DFT results

GGA-PBEsol run on CuAg3 (Pm-3m, cubic) finished: formation enthalpy = 0.07 eV atom⁻¹
r²SCAN run on CaLaPd2Sb2 (P-3m1) finished: single-crystal elastic constant C33 = 74.05 GPa, single-crystal elastic constant C44 = 29.45 GPa, νH = 0.323, aggregate compressional wave velocity VP = 3.930 km/s, polycrystalline shear wave velocity = 2.009 km/s, ΘD (elastic) = 228.9 K
LDA run on TiNiSi (P-62m, hexagonal) finished: calculated electronic band gap = 0.00 eV
HSE06 run on Be2CdZn2Te5 (I-4m2, tetragonal) finished: calculated minimum direct energy gap = 2.346 eV, orientationally averaged effective hole mass (harmonic average) = 0.299 m_0, GH = 26.31 GPa, E_VRH = 67.25 GPa, single-crystal elastic constant C11 = 89.80 GPa, single-crystal elastic constant C12 = 21.15 GPa
GGA-PBEsol run on Ca3Ta2O8 (C2/m) finished: lowest zone-centre optic mode frequency (negative when imaginary) = 51.49 cm⁻¹, direction-averaged optical dielectric constant = 3.631, directionally averaged long-wavelength refractive index = 1.905
PET-OMat-S+D3(BJ) (machine-learned potential) run on BeZn2Se2Te (P3m1, trigonal) finished: orientation-averaged phonon thermal conductivity at 300 K = 18.01 W m-1 K-1, in-plane (⊥ c) lattice thermal conductivity at 300 K = 19.79 W m-1 K-1, lattice contribution to the c-axis thermal conductivity at 300 K = 14.45 W m-1 K-1, isotopically pure lattice thermal conductivity κ_pure at 300 K, averaged over x, y and z = 19.27 W m-1 K-1
GGA-PBEsol run on K2InLiTeSe (I212121, orthorhombic), on the lattice of K2NaLiTeSe finished: density of states N(E) averaged over approximately EF ± 0.4 eV = 0.213 states/eV per atom
PET-OMAD-S (machine-learned potential) run on Zr2TiOs3 (P-3m1, trigonal) finished: polycrystalline shear wave velocity = 2.660 km/s, ΘD (elastic) = 349.4 K
r2SCAN+D3(BJ) run on 2H β-gallium monoselenide finished: V/N = 24.5 Å³ per atom [experimental value: volume = 24.24 Å³/atom (diffraction)]
r²SCAN run on Li4AgI5 (R3m, rhombohedral) finished: orientationally averaged effective hole mass (harmonic average) = 0.780 m_0
r²SCAN run on NaSr2LaSe4 (P2/m, monoclinic), -1.5% biaxial strain in the (001) plane, other dimensions held finished: avg. NN distance rNN = 3.010 Å, minimum distance from Se to its nearest neighbors = 2.975 Å, maximum first-shell bond length around selenium = 3.119 Å
LDA run on TiMo2 (P4/nmm, tetragonal) finished: density of states N(E) averaged over approximately EF ± 0.2 eV = 1.048 states/eV per atom
MACE-MPA-0 (machine-learned potential) run on In2GaAuO6 (P-1, triclinic) finished: formation enthalpy = -1.36 eV atom⁻¹
r2SCAN+rVV10 run on RbBiSeTe (R3m, rhombohedral) finished: V/N = 34.8 Å³ per atom
LDA run on GaCl2I (C2/m) finished: lowest zone-centre optic mode frequency (negative when imaginary) = 38.32 cm⁻¹
GGA-PBEsol run on SrHg2As2 (R-3m, rhombohedral), on the lattice of SrSn2As2 finished: avg. NN distance rNN = 2.663 Å, mean Hg-site bond distance (CN = 3) = 2.536 Å
PET-OMat-S (machine-learned potential) run on zinc-blende cadmium(II) selenide finished: V/N = 29.9 Å³ per atom [experimental value: CdSe (P63mc): volume = 28.05 Å³/atom (diffraction)]
PET-OMAD-S (machine-learned potential) run on Ta2NbGe2 (P4/mbm, tetragonal) finished: GH = 89.02 GPa, E_VRH = 229.9 GPa, single-crystal elastic constant C11 = 283.1 GPa, single-crystal elastic constant C12 = 143.1 GPa, single-crystal elastic constant C13 = 133.8 GPa, single-crystal elastic constant C33 = 267.0 GPa
PBEsol+DMFT run on Ni2SnSb (P-6m2), +1.2% biaxial strain in the (0001) plane finished: largest paramagnetic-state d-shell local moment at long times = 0.062 μB, max. d-shell μ_inst = 0.968 μB, quasiparticle mass enhancement 1/Z = 1.246
TPSSh run on stannite Cu2HgSnS4, -2.4% uniaxial strain along [100], other dimensions held finished: calculated minimum direct energy gap = 0.461 eV [experimental value: unstrained Cu2HgSnS4 (I-42m): band gap = 0.9 eV (powder, diffuse reflectance)]
HSE06 run on Y2Ir2Cu (Immm, orthorhombic), -3% uniaxial strain along [010] finished: lowest zone-centre optic mode frequency (negative when imaginary) = 88.10 cm⁻¹
GGA-PBEsol run on Ta4Nb3V (P4/mmm, tetragonal) finished: bulk resistivity at room temperature = 21.1 μΩ-cm
r2SCAN+D4 run on Na2Bi2O2SSe (P4mm, tetragonal), -1.5% uniaxial strain along [001] finished: strain energy per atom = 1.028 meV atom⁻¹, longitudinal stress in uniaxial tension (+) or compression (−) = -1.148 GPa
GGA-PBEsol run on Hf2MoNi (P4/mmm, tetragonal), on the lattice of Hf2MoPd finished: density of states N(E) averaged over approximately EF ± 0.2 eV = 0.887 states/eV per atom, average vF = 3.544 10⁵ m/s
TPSS run on Y2Ir2Zn (Immm, orthorhombic) (remark: doubtful: it includes the strain energy of another functional's geometry) finished: formation enthalpy = -0.74 eV atom⁻¹
GLLB-SC run on ordered Mg0.5Zn0.5Se (P3m1, trigonal) finished: orientationally averaged effective hole mass (harmonic average) = 0.417 m_0
GGA-PBEsol run on Cs3Au3P2 (R-3m) finished: orientationally averaged effective hole mass (harmonic average) = 0.704 m_0, GH = 6.89 GPa, E_VRH = 18.70 GPa, single-crystal elastic constant C11 = 29.48 GPa, single-crystal elastic constant C12 = 10.88 GPa
HSE06 run on Nb3W5 (Im-3m) finished: density of states N(E) averaged over approximately EF ± 0.2 eV = 0.426 states/eV per atom
GLLB-SC run on Mg3Hf2TiIr3Al3 (Imm2) finished: calculated electronic band gap = 1.57 eV
GGA-PBEsol run on Ir2CuAgAl4 (C222, orthorhombic) finished: ΘD (elastic) = 431.3 K
AM05 run on La5YAu4Cd2 (I4mm, tetragonal) (remark: doubtful: it includes the strain energy of another functional's geometry) finished: formation enthalpy = -0.56 eV atom⁻¹
PBEsol+D3(BJ) run on ZnSiN2 (R3m) finished: orientationally averaged effective hole mass (harmonic average) = 0.600 m_0